First-principles data

Tl8Ti8W7TeO40F8 (C2)
functional: r2SCANh
energy of formation: -2.5 eV per atom

KCu2NbSe4 (Ama2)
functional: DFT (r2SCAN)
energy of formation: -0.9 eV per atom

NpNi2Si2 (I4/mmm)
functional: DFT (r2SCAN)
energy of formation: -0.7 eV per atom

HfZn4 (I4/m)
functional: DFT (r2SCAN)
energy of formation: 0.0 eV per atom

GeSe2 (Fdd2)
functional: r2SCAN+rVV10
energy of formation: -0.3 eV per atom
expt.: GeSe2 (P21/c): formation enthalpy = -102 kJ/mol, or -0.353 eV per atom (by combustion calorimetry in fluorine)

Nb3Mo7 (P4/mmm)
functional: DFT (r2SCAN)
energy of formation: -0.1 eV per atom

Tl2CdSnTe4 (I-42m)
functional: hybrid DFT (HSE06)
energy of formation: -0.4 eV per atom

LaCu7O12 (Im-3)
functional: hybrid DFT (HSE06)
energy of formation: -0.7 eV per atom

Hf4SnC3 (P6_3/mmc)
functional: DFT (r2SCAN)
energy of formation: -1.0 eV per atom

Rb2Pt2Ge (R-3m)
functional: r2SCAN+rVV10
energy of formation: -0.3 eV per atom

Hf2OsIr (Fm-3m)
functional: r2SCAN+rVV10
energy of formation: -0.8 eV per atom

Ga24Ge5SiO48 (P2/m)
functional: r2SCANh
energy of formation: -2.1 eV per atom

PbCd7Be8O16 (I-4)
functional: r2SCANh
energy of formation: -2.0 eV per atom

IrGa3 (P4_2/n)
functional: r2SCANh
energy of formation: -0.5 eV per atom
expt.: IrGa3 (P42/mnm): formation enthalpy = -165 kJ/mol (298 K, direct synthesis calorimetry)

Pb31GeSe32 (Pm-3m), no spin
functional: r2SCAN+rVV10
energy of formation: -0.6 eV per atom

Mg3Cd8SnTe12 (P1)
functional: HSEsol
energy of formation: -0.6 eV per atom